| Formula | Space group | Case | experiment | Theory | Remark | Result |
|---|---|---|---|---|---|---|
| Sr₂CdI₆ | P3̄1m | 1.5 GPa | - | rVV10 | - | volume 39 Å³ per atom |
| GaAlPSb | Pmm2 | +3% isotropic strain within the (010) plane | - | r2SCAN meta-GGA | - | energy relative to the unstrained cell 19.15 meV/atom; mean in-plane stress, positive in tension 4.056 GPa |
| CsI2 | C2/m | +2.25% shear strain between [010] and [100] | - | HSE06 hybrid DFT | - | lowest optical phonon at the zone centre (negative if imaginary) 11.17 cm⁻¹ |
| gamma-MgH2 | Pbcn | started as Pca21 | - | DFT-LDA | - | calculated smallest direct gap 3.437 eV |
| VB3 | R-3m | - | - | r2SCAN meta-GGA | - | lowest optical phonon at the zone centre (negative if imaginary) 295.4 cm⁻¹ |
| NbRhSn | F4̄3m | - | volume = 19.21 Å³/atom (diffraction) | r2SCAN meta-GGA | - | volume 20 Å³ per atom |
| CaAuF5 | P-1 | - | - | r2SCAN meta-GGA | doubtful | mean electron effective mass 4.07 electron masses |
| ScGeNO2 | Imma | - | - | HSE06 hybrid DFT | - | calculated band gap 2.5 eV |
| SrVF₆ | R3̄m | -1% isotropic strain within the (112̄0) plane | - | DFT (PBEsol) | - | net magnetic moment 0.1 μB per atom |
| elpasolite-type Cs₂KAgF₆ | - | - | volume = 19.31 Å³/atom (diffraction) | r2SCAN meta-GGA | - | volume 20 Å³ per atom |
| GeBiTe₂Se | C2 | - | - | PET-OMat-S+D3(BJ) (machine-learned potential) | without LO-TO splitting | highest zone-center phonon frequency 291 cm⁻¹ |
| TaNbSi2C4 | P3m1 | -4.5% biaxial strain in the (10-10) plane | - | HSE06 hybrid DFT | - | calculated band gap 0.0 eV |
| InAl₃P₄ | Amm2 | 6 GPa | - | PET-MAD-S 1.6+D3(BJ) (machine-learned potential) | - | mean lattice thermal conductivity at 300 K 33.24 W/(m K); mean lattice thermal conductivity at 300 K with a single isotope of each element 33.32 W/(m K) |
| Sr₂CaPbTe₄ | P2/m | - | - | HSE06 hybrid DFT | - | calculated band gap 2.8 eV |
| MgLa2ZrO6 | R3 | - | - | HSE06 hybrid DFT | - | volume 13 Å³ per atom |
| YAgNiB2C | I-4m2 | - | - | SevenNet-l3i5 (machine-learned potential) | - | formation energy -0.2 eV per atom |